Computed values

r²SCAN+rVV10 predicts that ε-InSe has a theoretical band gap Eg of 0.80 eV. When InSe (P-6m2) is measured, the band gap is 1.31 eV (4 K, near-band-edge photoluminescence peak).
AMSET without the carriers' screening of phonons (r²SCAN's bands fitted to HSE06's, with spin-orbit coupling) predicts that As2Se3 (Pnma, #62) has an AMSET-calculated hole mobility μh at 600 K of 3 cm²/Vs, a peak thermoelectric power factor (PF) for holes calculated with AMSET at 600 K of 4.5 μW/(cm K²), a p-type Seebeck coefficient S (10¹⁹ cm⁻³, 600 K, AMSET) of 457 uV/K, a p-type zT_max at 600 K for an assumed κ_lat of 0.23, a hole mobility μh at 600 K along the second-highest-mobility axis (AMSET) of 4 cm²/Vs and an inverse hole lifetime due to polar phonons in the impurity-free crystal at 600 K of 374.2 per ps.
r²SCAN+D4 predicts that the (0001) surface of samarium bismuth telluride SmBiTe3 (R3m, #160) has a surface energy σ of 0.14 J/m^2.
Boltzmann equation in the hybrid HSE06 predicts that the scandium sulfide Sc2S3 (Fddd, #70) has a κC/(κP + κC) at 300 K (phonon BTE, HSE06) of 7.21 %, a κ_lat anisotropy (most conductive over least conductive direction) at T = 300 K in HSE06 of 1.07, a lowest principal lattice thermal conductivity κ_lat at T = 300 K with the HSE06 hybrid functional of 4.99 W/(m K), a mode-averaged phonon linewidth normalized by frequency at 300 K with the HSE06 hybrid functional of 1.2 % and a direction-averaged lattice thermal conductivity κ_lat at 300 K from the HSE06 phonon BTE of 5.16 W/(m K).
r2SCAN gives the yttrium carbide Y3C2 (P-3m1, #164) a current spin polarization P (majority minus minority) of 0.00 %, a minimum plasma energy ħω_p over all directions of 1.05 eV, an intraband plasma frequency maximised over crystal directions of 2.53 eV, a product of bulk resistivity and electron mean free path of 32.7 10⁻¹⁶ Ω m², a ρ × λ (best axis) of 23.8 10⁻¹⁶ Ω m² and a ρ × λ (worst-case axis) of 130.9 10⁻¹⁶ Ω m².
r2SCAN gives BaPd2InSn (P4/nmm) a magnetic moment per atom of 0.00 μB/atom.
Boltzmann equation in r²SCAN+U predicts that NiCu2TeO6 (Ibca, #73) (temperature: 300) has a mean relative phonon linewidth at 300 K (BTE, r2SCAN+U) of 6.76 % and a wave-like tunneling fraction of the lattice thermal conductivity at 300 K from the Boltzmann transport equation with r2SCAN+U of 43.43 %.
Boltzmann equation in r²SCAN+rVV10 gives InAgSiSe4 (I-4, #82) a fraction of the phonon thermal conductivity carried by interband tunneling at 300 K (r2SCAN BTE) of 3.27 %, a κph anisotropy ratio (max/min, 300 K, r2SCAN-BTE) of 1.12, a lattice thermal conductivity along the least conductive direction at 300 K (BTE, r2SCAN) of 1.93 W/(m K), a ⟨Γ/ω⟩ (phonon BTE, r2SCAN, 300 K) of 2.20 % and a direction-averaged lattice thermal conductivity κL at 300 K from dispersion-corrected r2SCAN of 2.08 W/(m K).